chalcopyrite lithium aluminum ditelluride
functional: PBEsol
calculated band gap E$_g$: 2.32 eV

SiO2 (Fd-3m)
functional: PBEsol
calculated band gap E$_g$: 6.83 eV
expt.: SiO2 (hexagonal, P3121): band gap = 8.9 eV (direct)

hexagonal Li3P (P63/mmc), +1% biaxial strain in the (11-20) plane, other dimensions held
functional: PBE
calculated band gap E$_g$: 0.73 eV

zinc-blende GaSb (F-43m), -2.4% uniaxial strain along [001], other dimensions held
functional: GW (G0W0 from PBE)
remark: doubtful: the step to a band edge, which was taken from another method's bands, may not hold here
calculated band gap E$_g$: 0.94 eV
expt.: unstrained GaSb (F-43m): band gap = 0.8 eV (80 K, optical absorption edge)

NiCoB$_2$ (P2$_1$/m), -1.6% uniaxial strain along [001]
functional: LDA
calculated band gap E$_g$: 0.00 eV

SnAu$_5$ (R32)
functional: PBE
calculated band gap E$_g$: 0.00 eV
expt.: band gap = 0 eV (a metal, no gap)

Na$_2$GeO$_3$ (sodium metagermanate) (Cmc2$_1$), +0.75% biaxial strain in the (001) plane
functional: PBEsol
calculated band gap E$_g$: 3.02 eV

ordered Mg$_{0.25}$Zn$_{0.75}$O (Cm)
functional: PBEsol
calculated band gap E$_g$: 1.16 eV
expt.: Mg0.25Zn0.75O (alloy, P63mc): band gap = 3.83 eV (film, optical absorption)

CsSi (cesium monosilicide) (I4$_1$/acd)
functional: HSE06@PBE
calculated band gap E$_g$: 1.63 eV

ordered Sc$_{0.5}$In$_{0.5}$N (P4/mmm), -1.5% uniaxial strain along [100]
functional: GW (G0W0 from PBEsol)
calculated band gap E$_g$: 1.11 eV

Na2HCl (P4/mbm)
functional: PBEsol
calculated band gap E$_g$: 2.59 eV

SnGaIn$_{10}$ (C2), -1.2% biaxial strain in the (001) plane
functional: PBE
calculated band gap E$_g$: 0.00 eV